Computed values

Q: What does r2SCAN give for the (100) surface of In3AsSb2 (I-4m2) (4.5 Å film)?
A: The ionization energy is 5.00 eV.

Q: What does PBEsol+D3(BJ) give for a 2D form of Bi2O2ClBr (P21/m) (1 layer)?
A: The ionization energy is 7.17 eV.

Q: What does r2SCAN give for a (010) slab of sodium plumbite (P212121) (10.1 Å film)?
A: The ionization energy is 4.13 eV.

Q: What does PBEsol give for a (10-10) slab of Mg2ZnO3 (P-3m1) (10.4 Å film)?
A: The ionization energy is 3.98 eV.

Task: estimate the SCAN result for a 2D form of Ga2TeSe (remark: doubtful).
Answer: ionization energy 5.69 eV

Task: estimate the PBEsol result for the (010) surface of In2Hf2O7 (C2/m) (13.5 Å film).
Answer: ionization energy 7.02 eV

Q: What does HSE06@PBE give for a 2D form of HfSn2S5Se (Cm) (2 layers)?
A: The ionization energy is 6.69 eV.

In the lab, NaCl (Fm-3m) shows an ionisation energy of 8.54 eV (photoelectric threshold).
Task: estimate the PBEsol result for the (001) surface of rock-salt NaCl (Fm-3m) (11.2 Å film).
Answer: ionization energy 6.71 eV

Task: estimate the PBEsol result for a 2D form of Pt2Se3S (remark: doubtful).
Answer: ionization energy 5.96 eV

Q: What does PBE0@PBE give for a (11-20) slab of Zn2STe (R3m) (8.1 Å film)?
A: The ionization energy is 6.40 eV.

Task: estimate the r2SCAN result for a (11-20) slab of KSn2AsBr2 (P-6m2) (8.3 Å film).
Answer: ionization energy 4.29 eV

Q: What does PBE give for a (110) slab of zinc-blende SiGe (7.9 Å film, hydrogen-capped)?
A: The ionization energy is 4.66 eV.

As measured, CuInS2 (I-42d) has an ionisation energy of 5.05 eV.
Q: What does SCAN give for a (110) slab of chalcopyrite copper indium sulfide (7.8 Å film)?
A: The ionization energy is 5.24 eV.

Q: What does PBE+D3(BJ) give for a 2D form of antimony(III) sulfide (Pnma) (2 layers)?
A: The ionization energy is 5.36 eV.

Task: estimate the PBEsol result for a (11-20) slab of CaCuP (P63/mmc) (8.0 Å film).
Answer: ionization energy 3.67 eV

In experiments on the (110) surface of AlSb (F-43m), the ionisation energy is 5.22 eV (single crystal, (110) face, 2e+17 carriers per cm³, 300 K, p-type, photoemission threshold).
Q: What does r2SCAN give for a (110) slab of aluminum antimonide (15.2 Å film)?
A: The ionization energy is 5.06 eV.

When GaSb (F-43m) is measured, the ionisation energy is 4.76 eV.
Q: What does PBEsol give for a (10-10) slab of 2H-gallium antimonide (14.9 Å film)?
A: The ionization energy is 4.47 eV.

Task: estimate the PBEsol result for a (11-20) slab of Ge5Sn (P3m1) (4.1 Å film, hydrogen-capped).
Answer: ionization energy 4.90 eV

Q: What does WC give for a (001) slab of hafnium titanate (P21/c) (10.4 Å film)?
A: The ionization energy is 6.62 eV.

In the lab, PbS (Fm-3m) shows an ionisation energy of 5 eV (photoemission threshold).
Q: What does PBEsol give for the (001) surface of galena (PbS) (Fm-3m) (14.7 Å film)?
A: The ionization energy is 4.26 eV.

Task: estimate the PBE result for a 2D form of Sc2Sb2Se2STe3 (remark: doubtful).
Answer: ionization energy 5.38 eV

When MoS2 (2H monolayer, P63/mmc) is measured, the ionisation energy is 6.02 eV (monolayer, UPS).
Task: estimate the revPBE result for a sheet of 3R-MoS2 (R3m) (1 layer).
Answer: ionization energy 5.87 eV

Q: What does HSE06 give for a 2D form of germanium monoselenide?
A: The ionization energy is 4.87 eV.

As measured, ZnO (P63mc) has an ionisation energy of 7.3 eV (n-type, depends on adsorbed gases).
Task: estimate the HSE06@PBE result for a (11-20) slab of zinc(II) oxide (8.2 Å film).
Answer: ionization energy 7.57 eV

Measurements on Sn3N4 (Fd-3m) find an ionisation energy of 5.9 eV (film).
Task: estimate the RPBE result for a (0001) slab of β-tin(IV) nitride (P63/m) (8.6 Å film).
Answer: ionization energy 5.38 eV

Q: What does vdW-DF2 give for a neutral missing Mg atom (v_Mg) in a sheet of MgCdCl4 (24-atom cell)?
A: The ionization energy is 8.22 eV.

Experiment gives SnS2 (P-3m1) an ionisation energy of 6.44 eV (single crystal, 300 K, slight surface contamination, possible band bending, XPS).
Q: What does LDA+SOC give for a sheet of 2H-SnS2 (P-3m1) (1 layer)?
A: The ionization energy is 6.93 eV.

Q: What does PBE+D3(BJ) give for a (11-20) slab of CsRbH2 (R-3m) (11.0 Å film)?
A: The ionization energy is 2.68 eV.

Q: What does r2SCAN give for the (001) surface of rock-salt ScN (Fm-3m) (4.5 Å film)?
A: The ionization energy is 3.42 eV.

Task: estimate the PBEsol result for a (11-20) slab of Zn5SSe2Te2 (R3m) (4.1 Å film).
Answer: ionization energy 5.64 eV

Q: What does PBEsol give for the (010) surface of Sc3AlN4 (C2/m) (6.2 Å film)?
A: The ionization energy is 3.53 eV.

Q: What does r2SCAN+D3(BJ) give for a 2D form of WMoS2Se2 (Cm) (1 layer)?
A: The ionization energy is 5.67 eV.